We ran GLLB-SC on cubic SrTiO3 (space group Pm-3m) (-4.5% biaxial strain in the (111) plane, other dimensions held) (remark: doubtful) and found that its orientationally averaged effective hole mass (harmonic average) is 1.373 m_e.
We ran LDA on Ag2 Ga1 In1 Te4 (space group Fmm2, No. 42) and found that its lowest ω_opt(Γ) (< 0 if imaginary) is 34.01 cm-1.
When Ba2CaMn3O6 (space group Fmmm) is calculated with PBE+U, the total magnetic moment per atom is 0.0 μB per atom.
We ran r²SCAN on BaPbZr2O6 (space group Pmm2) (-1.5% biaxial strain in the (100) plane) (remark: doubtful) and found that its orientationally averaged effective hole mass (harmonic average) is 1.681 m_e.
When PtCu3 (space group P4/mmm) is calculated with PET-OMat-S (machine-learned potential), the volume is 13 A^3/atom.
We ran SevenNet-0 (machine-learned potential) on scheelite-type silver pertechnetate (space group I4₁/a, No. 88) and found that its E_form is -1.1 eV atom⁻¹.
We ran MEAM (force field) on Co1 Fe4 Ni1 (space group Amm2, No. 38) (remark: without LO-TO splitting) and found that its ω_max(Γ) is 301 cm-1.
When Ca3 Pb1 (space group Pm3̄m, No. 221) (+1% equibiaxial strain in (110)) is calculated with r²SCAN, the elastic strain energy is 1.360 meV/atom and the mean in-plane stress (negative in compression) is 0.732 GPa.
We ran PBEsol on C1 Hf1 N1 Zr1 (space group P4/mmm, No. 123) and found that its density of states within about 0.2 eV of the Fermi energy is 0.234 states/eV per atom, its average Fermi velocity is 8.521 10⁵ m/s, its modulus of rigidity (Hill average) is 193.6 GPa, its Hill-averaged Young's modulus is 465.7 GPa, its elastic stiffness constant C11 is 508.5 GPa and its elastic stiffness constant C12 is 166.2 GPa.
We ran PBE on titanium dioxide (space group P6₃/mmc, No. 194) and found that its volume is 25 A^3/atom. In the lab, TiO2 (P42/mnm) shows a volume of 10.41 Å³/atom (diffraction).
When Ge1 O4 Si1 (space group Cmmm, No. 65) (under uniaxial strain of +1.5% in the [100] direction, other dimensions fixed) is calculated with PBEsol (remark: without LO-TO splitting), the ω_max(Γ) is 856 cm-1.
When Ge1 Si1 (space group C2/m, No. 12) is calculated with Tersoff (force field), the volume is 21 A^3/atom.